First-principles data

[HSE06 hybrid DFT] Ba2GdNpO6 (Fm-3m): theoretical direct band gap = 3.05 eV
[HSE06 hybrid DFT] C13H17BrO3 (P21): theoretical direct band gap = 4.08 eV, theoretical band gap in the presence of spin-orbit coupling = 4.02 eV
[r2SCAN+rVV10] antiperovskite Sr3BiN: theoretical direct band gap = 0.54 eV, theoretical band gap in the presence of spin-orbit coupling = 0.33 eV [lab value: band gap = 0.89 eV (powder, diffuse reflectance)]
[HSE06 hybrid DFT] MgSc2I6 (C2/m, no. 12): theoretical direct band gap = 0.44 eV, theoretical band gap in the presence of spin-orbit coupling = 0.42 eV
[HSE06 hybrid DFT] YSiF7 (P2_1/c, no. 14): theoretical direct band gap = 10.22 eV, theoretical band gap in the presence of spin-orbit coupling = 10.22 eV
[HSE06 hybrid DFT] C10H10N4 (P2_12_12, no. 18): theoretical direct band gap = 4.10 eV, theoretical band gap in the presence of spin-orbit coupling = 3.86 eV
[HSE06 hybrid DFT] ZnInAsTe (R3m, no. 160): theoretical direct band gap = 1.02 eV, theoretical band gap in the presence of spin-orbit coupling = 0.81 eV, theoretical SOC-corrected minimum direct gap = 0.81 eV
[HSE06 hybrid DFT] RaH2SiP4O14 (P-1, no. 2): theoretical direct band gap = 7.68 eV, theoretical band gap in the presence of spin-orbit coupling = 7.68 eV, theoretical SOC-corrected minimum direct gap = 7.68 eV
[r2SCAN+rVV10] Na3LaAc2S6 (C2/m, no. 12): theoretical direct band gap = 3.11 eV, theoretical band gap in the presence of spin-orbit coupling = 2.98 eV
[HSE06 hybrid DFT] CrV5(PO4)6 (P1, no. 1): theoretical direct band gap = 1.91 eV
[r2SCAN meta-GGA] Zr2Pt2GaSb (I-42d): theoretical direct band gap = 1.21 eV, theoretical band gap in the presence of spin-orbit coupling = 1.08 eV
[HSE06 hybrid DFT] C4H7InO5 (Cmcm, no. 63): theoretical direct band gap = 6.43 eV, theoretical band gap in the presence of spin-orbit coupling = 6.27 eV
[r2SCAN+U] Ba2LaMoO6 (C2/m, no. 12): theoretical direct band gap = 1.14 eV
[r2SCAN+rVV10] C11H23N3OS2 (P-1, no. 2): theoretical direct band gap = 3.13 eV
[HSE06 hybrid DFT] Na4CaSi2Se6 (C2, no. 5): theoretical direct band gap = 3.72 eV, theoretical band gap in the presence of spin-orbit coupling = 3.67 eV
[GW (G₀W₀@r2SCAN)] SiNF (Pmn2_1, no. 31): theoretical direct band gap = 8.48 eV, renormalisation factor Z at the valence-band maximum = 0.82, spectral weight of the quasiparticle peak at the CBM = 0.86
[HSE06 hybrid DFT] C20H20N4 (P-1): theoretical direct band gap = 3.82 eV, theoretical band gap in the presence of spin-orbit coupling = 3.78 eV
[HSE06 hybrid DFT] CuClF10 (P21/c): theoretical direct band gap = 1.87 eV, theoretical band gap in the presence of spin-orbit coupling = 1.81 eV
[HSE06 hybrid DFT] AgNi2GaF8 (Cmmm, no. 65): theoretical direct band gap = 3.71 eV
[HSE06 hybrid DFT] SrPtP2O7 (Imma, no. 74): theoretical direct band gap = 2.26 eV, theoretical band gap in the presence of spin-orbit coupling = 2.28 eV, theoretical SOC-corrected minimum direct gap = 2.28 eV
[HSE06 hybrid DFT] ThZnPN (R-3m, no. 166): theoretical direct band gap = 1.88 eV, theoretical band gap in the presence of spin-orbit coupling = 1.76 eV, theoretical SOC-corrected minimum direct gap = 1.83 eV
[HSE06 hybrid DFT] La(CN2)F (P2_1/m, no. 11): theoretical direct band gap = 4.48 eV, theoretical band gap in the presence of spin-orbit coupling = 4.19 eV
[HSE06 hybrid DFT] K4Ti2(O2)2F8·H2O (C2/c): theoretical direct band gap = 4.67 eV, theoretical band gap in the presence of spin-orbit coupling = 4.67 eV
[r2SCAN meta-GGA] Cu8GeSe6 (Cc, no. 9): theoretical direct band gap = 0.69 eV
[HSE06 hybrid DFT] sillenite-type Bi12TiO20: theoretical direct band gap = 3.94 eV, theoretical band gap in the presence of spin-orbit coupling = 3.22 eV, theoretical SOC-corrected minimum direct gap = 3.50 eV [lab value: optical gap = 2.9 eV (sillenite, approximate absorption edge)]
[HSE06 hybrid DFT] C32H30Cu2N6O6 (P-1, no. 2): theoretical direct band gap = 3.55 eV
[HSE06 hybrid DFT] La2AgInSe5 (Pnma, no. 62): theoretical direct band gap = 1.63 eV, theoretical band gap in the presence of spin-orbit coupling = 1.47 eV
[HSE06 hybrid DFT] K3Bi3SnO8 (R-3m, no. 166): theoretical direct band gap = 2.79 eV, theoretical band gap in the presence of spin-orbit coupling = 2.00 eV, theoretical SOC-corrected minimum direct gap = 2.47 eV
[GW (G₀W₀@r2SCAN)] BaAgSF (P4/nmm, no. 129): theoretical direct band gap = 2.83 eV, renormalisation factor Z at the valence-band maximum = 0.77, spectral weight of the quasiparticle peak at the CBM = 0.81, theoretical band gap in the presence of spin-orbit coupling = 2.82 eV, theoretical SOC-corrected minimum direct gap = 2.82 eV
[HSE06 hybrid DFT] Ti2Ni2InSb (I-42d, no. 122): theoretical direct band gap = 0.59 eV, theoretical band gap in the presence of spin-orbit coupling = 0.59 eV, theoretical SOC-corrected minimum direct gap = 0.59 eV
[HSE06 hybrid DFT] RbTi4O8 (Cm): theoretical direct band gap = 1.20 eV
[HSE06 hybrid DFT] PmYCl3 (C2/m, no. 12) (remark: 4f levels left out): theoretical direct band gap = 1.24 eV